hexagonal Ni10ZrBa (#191) (+2% equibiaxial strain in (0001)) was studied in CHGNet 0.3.0 (machine-learned potential), where its volume per atom equals 14 Å³/atom.
Within GGA-PBEsol, LaScSi2O7 (C2) is found to have a volume per atom of 13 Å³/atom.
In experiments on PtSb2 (Pa-3), the volume is 22.28 Å³/atom (diffraction). Within GGA-PBEsol, pyrite-type PtSb2 is found to have a volume per atom of 22 Å³/atom.
spinel MgIn2O4 (Fd-3m) (at 5 GPa) was studied in GGA-PBEsol, where its volume per atom equals 12 Å³/atom.
Experiment gives unstrained NiO (Fm-3m) a volume of 9.12 Å³/atom (diffraction). tetragonal NiO (#131) (uniaxial strain ε = -2% along [100]) was studied in rigid-ion Morse (force field), where its volume per atom equals 12 Å³/atom.
Within PET-OMAD-S (machine-learned potential), trigonal Sn2GeC (#156) is found to have a volume per atom of 22 Å³/atom.
Cu2GaAlO4 (P-3m1) was studied in PBE+U, where its volume per atom equals 11 Å³/atom.
cubic Ti2SrCaO6 (#225) was studied in SevenNet-0 (machine-learned potential), where its volume per atom equals 12 Å³/atom.
orthorhombic AlB3P4 (#25) was studied in GFN1-xTB (tight binding), where its volume per atom equals 18 Å³/atom.
As measured, TiBaO3 (Pm-3m) has a volume of 13.61 Å³/atom (diffraction). Within PET-MAD-S 1.6 (machine-learned potential), cubic TiBaO3 is found to have a volume per atom of 13 Å³/atom.
Within GGA-PBEsol, orthorhombic CuAgO (#67) (at 10 GPa) is found to have a volume per atom of 12 Å³/atom.
orthorhombic YGe3 (#63) (-2% equibiaxial strain in (001)) was studied in r²SCAN, where its volume per atom equals 20 Å³/atom.
Within PET-OMat-S+D3(BJ) (machine-learned potential), MgCdZnS3 (P3m1) (+1.2% biaxial strain in the (0001) plane) is found to have a volume per atom of 23 Å³/atom.
Ru3O8 (Cmmm) was studied in GGA-PBE, where its volume per atom equals 11 Å³/atom.
Within PBE+U, tetragonal MnMgSe2 (#115) is found to have a volume per atom of 27 Å³/atom.
Within PET-OMat-S (machine-learned potential), rhombohedral CuGaInO4 (#160) is found to have a volume per atom of 12 Å³/atom.